Calculated properties

When NbMo4 [Fmmm, no. 69] is calculated with DFT-HSE06, the calculated energy gap is 0.00 eV.
We ran DFT-r2SCAN on the (110) face of Pt2Pd [I4/mmm, no. 139] (film thickness 7.8 Å) and found that its calculated energy gap is 0.00 eV.
When the (100) face of Li5CuO4 [C2/m, no. 12] (film thickness 6.7 Å) is calculated with DFT-PBEsol, the calculated energy gap is 0.81 eV.
When the (11-20) face of MgZn2N2 [P-3m1, no. 164] (film thickness 5.0 Å) is calculated with HISS, the calculated energy gap is 1.32 eV.
When BiSbGe2O7 [C2, no. 5] is calculated with M06, the calculated energy gap is 3.58 eV.
When the (100) face of Pd2NiF8 [C2/m, no. 12] (film thickness 8.9 Å) is calculated with DFT-r2SCAN (remark: not the ground state), the calculated energy gap is 0.00 eV.
We ran HISS on a free-standing 2D crystal of CuF3 [C2/m, no. 12] (1-layer-thick film) and found that its calculated energy gap is 4.62 eV.
We ran r²SCAN+SOC on the (11-20) face of La2GaAl2Ge [P-6m2, no. 187] (film thickness 6.5 Å) and found that its calculated energy gap is 0.00 eV.
When La3AuZn2 [P4/mmm] is calculated with DFT (LDA), the calculated energy gap is 0.00 eV.
When a sheet of PbAt2 [P63mc] (4 layers) is calculated with DFT-HSE06, the calculated energy gap is 2.25 eV.
When Tl2CdGeS4 [I-42m, no. 121] is calculated with DFT-HSE06, the calculated energy gap is 1.64 eV.
When LuTlS2 [R-3m, no. 166] is calculated with DFT-r2SCAN, the calculated energy gap is 1.46 eV.
When CuPS3 [C2/m, no. 12] is calculated with PBE0-1/3, the calculated energy gap is 3.25 eV. As measured, CuPS3 (P42/mnm) has a band gap of 2.2 eV (298 K, UV-vis diffuse reflectance).
We ran DFT-HSE06 on the (110) face of Y2ScAg [P4/mmm, no. 123] (film thickness 4.9 Å) and found that its calculated energy gap is 0.00 eV.
When the (100) face of LaFeSi2 [Cmcm, no. 63] (film thickness 4.1 Å) is calculated with DFT-HSE06, the calculated energy gap is 0.00 eV.
We ran vdW-DF2 on InSiTe3 [P-31m, no. 162] and found that its calculated energy gap is 0.00 eV.
When La2CuSn4 [Pm] is calculated with vdW-DF2, the calculated energy gap is 0.00 eV.
We ran HSE03 on the (001) surface of PtAu5Cu6 [Immm] (17.7 Å film) and found that its calculated energy gap is 0.00 eV.
We ran HISS on Mn2TiSe4 [Cm, no. 8] (remark: doubtful) and found that its calculated energy gap is 0.28 eV.
We ran DFT-HSE06 on ScPtAl [Pnma, no. 62] and found that its calculated energy gap is 0.00 eV.
We ran DFT-HSE06 on the (11-20) face of ordered In0.6Ga0.4As0.4Sb0.6 [R3m, no. 160] (film thickness 6.6 Å) and found that its calculated energy gap is 0.75 eV.
When the (10-10) face of Ga6P5As [P31m, no. 157] (film thickness 5.8 Å) is calculated with DFT-PBEsol, the calculated energy gap is 0.96 eV.
When La2CdAs4 [P-4m2, no. 115] is calculated with r²SCAN-L, the calculated energy gap is 0.00 eV.
When Y2Au2Zn3 [C2/m] is calculated with MS-PBEl, the calculated energy gap is 0.00 eV.
When the (001) face of WTaAs3 [C2/m, no. 12] (film thickness 8.0 Å) is calculated with DFT-HSE06, the calculated energy gap is 0.00 eV.
When a free-standing 2D crystal of Sb6SeTe8 [C2/m, no. 12] (1-layer-thick film) is calculated with HISS, the calculated energy gap is 1.13 eV.
When a slab model of the (100) surface of SrPt2ZnGe (film thickness ~9 Å, plane indexed on the ordered lattice, Ir replacing the outermost Pt atoms) is calculated with DFT-HSE06, the calculated energy gap is 0.00 eV.
We ran DFT-HSE06 on a slab model of the (010) surface of IrRhAl4 (film thickness ~7 Å, plane indexed on the ordered lattice, Co replacing the outermost Al atoms) and found that its calculated energy gap is 0.00 eV.
We ran GW (G0W0@HSE06) on K2HfH2F4 [Amm2, no. 38] and found that its calculated energy gap is 6.84 eV.
We ran WC on the (101) face of KGaPo2 [I4/mcm, no. 140] (film thickness 5.5 Å) and found that its calculated energy gap is 1.43 eV.
We ran DFT-PBEsol on Ag3PSe4 [I-42m, no. 121] and found that its calculated energy gap is 0.15 eV.
We ran DFT-PBEsol on Ba3Hg2P4 [C2/m] and found that its calculated energy gap is 0.00 eV.